With r²SCAN, we obtain for In$_6$PSb$_2$As$_3$ (C2) a V/N of 30.1 Å³/atom.
Calculations on Ca$_3$PBr$_3$ (Pm$\bar{3}$m) with LDA (remark: without LO-TO splitting) yield a highest Γ-point phonon frequency of 239 cm-1.
With r2SCAN+D3(BJ)-ATM, we obtain for CsRbNa2TiTe4 (P2) a direction-averaged hole mass m$_h$ (harmonic mean) of 0.884 mₑ and a maximum zone-centre vibrational frequency of the computational cell of 290.6 cm-1.
With MACE-MPA-0 (machine-learned potential), we obtain for Rb2Pb2STe2 (C2/m) a ΔE$_f$ of -0.71 eV atom⁻¹.
Calculations on TiMoGeC$_3$ (P3m1) with r²SCAN (remark: doubtful: two programs disagree under PBEsol) yield a cell parameter along the c axis of 15.66 Å.
Calculations on Al$_2$SiS (I$\bar{4}$2d) (ε_[100] = -2%, uniaxial) with r²SCAN (remark: without LO-TO splitting) yield a highest Γ-point phonon frequency of 481 cm-1.
Calculations on Na$_3$AgTe (P6$_3$/m) with SOGGA yield a V/N of 28.6 Å³/atom.
With LDA, we obtain for Ge$_2$N$_2$O (Imm2) a V/N of 13.6 Å³/atom. Measurements on Ge2N2O (Cmc21) find a volume of 13.68 Å³/atom (diffraction).
Calculations on antiperovskite Mn$_3$ZnN (Pm$\bar{3}$m) with HSE06 yield a ΔE$_f$ of -0.19 eV atom⁻¹.
With rVV10, we obtain for NiO$_2$F$_2$ (P$\bar{1}$) a ΔE$_f$ of -1.13 eV atom⁻¹.
Calculations on NaAg$_2$BiBr$_4$Cl$_2$ (P1) with PBEsol yield a low-frequency dielectric constant of 12.3.
Calculations on ordered GaAs$_{0.5}$Sb$_{0.5}$ (P$\bar{4}$m2) ((001) plane strained biaxially by +1.5%) with PBEsol yield a lowest zone-centre optic mode frequency (negative when imaginary) of 46.04 cm-1, an orientation-averaged phonon thermal conductivity at 300 K of 16.68 W/m-K, a lattice thermal conductivity κ$_⊥$ (normal to c) at 300 K of 17.75 W/m-K, a c-axis lattice thermal conductivity at 300 K of 14.55 W/m-K and a direction-averaged lattice contribution to the thermal conductivity at 300 K with every element isotopically pure of 16.96 W/m-K.
Calculations on Mg$_6$AgGa (I4/mmm) with PBEsol (remark: without LO-TO splitting) yield a highest Γ-point phonon frequency of 243 cm-1.
With LDA, we obtain for ZrSn$_2$Se$_6$ (R$\bar{3}$) a V/N of 24.6 Å³/atom.
Calculations on Cu2Ga3 (P-3m1) (+2.25% uniaxial strain along [0001]) with HSE06 yield a V/N of 15.6 Å³/atom.
With PBEsol, we obtain for LiO$_2$Cl (Cmcm) an average ε$_∞$ of 2.709 and a directionally averaged long-wavelength refractive index of 1.646.
Calculations on Cs$_2$BiOF$_5$ (I4mm) (cell parameters taken from Cs$_2$VOF$_5$) with r2SCAN+D3(BJ)-ATM (remark: without LO-TO splitting) yield a highest Γ-point phonon frequency of 696 cm-1.
With r²SCAN, we obtain for Na2BeGeSe3S (P1) (-1.5% biaxial strain in the (001) plane) (remark: without LO-TO splitting) a highest Γ-point phonon frequency of 532 cm-1.
With HSE06, we obtain for Sc$_5$Al$_2$N$_7$ (R$\bar{3}$m) a theoretical smallest direct gap of 2.445 eV.
With LDA, we obtain for BaCaBiF (P4/nmm) a V/N of 28.1 Å³/atom.
With r2SCAN+SOC, we obtain for NaCu$_2$VSe$_4$ (P$\bar{4}$2m) (remark: doubtful) a direction-averaged hole mass m$_h$ (harmonic mean) of 0.695 mₑ.
With MS0, we obtain for ScSi$_2$ (Cmcm) a ΔE$_f$ of -0.33 eV atom⁻¹.
With r2SCAN0, we obtain for ordered HgS$_{0.5}$Te$_{0.5}$ (P3m1) (cell parameters taken from Cd$_2$STe) (remark: doubtful: the k-mesh, or the interpolation on it, may be too coarse) a theoretical smallest direct gap of 0.412 eV.
With PBEsol, we obtain for 4H-SiC a lowest zone-centre optic mode frequency (negative when imaginary) of 187.8 cm-1, an orientation-averaged phonon thermal conductivity at 300 K of 414.7 W/m-K, a lattice thermal conductivity κ$_⊥$ (normal to c) at 300 K of 443.3 W/m-K, a c-axis lattice thermal conductivity at 300 K of 357.4 W/m-K and a direction-averaged lattice contribution to the thermal conductivity at 300 K with every element isotopically pure of 467.6 W/m-K. In experiments on it, the thermal conductivity is 4.9 W/(cm K) (4H, very high purity, lightly n-type), the thermal conductivity is 4.8 W/(cm K) (4H, single crystal, 5e+15 carriers per cm³, in the basal plane, 298 K, n-type, steady-state temperature difference) and the thermal conductivity is 345 W/(m K) (4H, single crystal, along c, 300 K, semi-insulating).